TlIn3S5 (C2/m): theory against experiment

Volume. Experiment gives 23.56 Å³/atom (diffraction). Calculations give 24.32 Å³/atom with r²SCAN, 25.21 Å³/atom with PBE, 23.7 Å³/atom with r²SCAN+rVV10 and 24.54 Å³/atom with HSE06.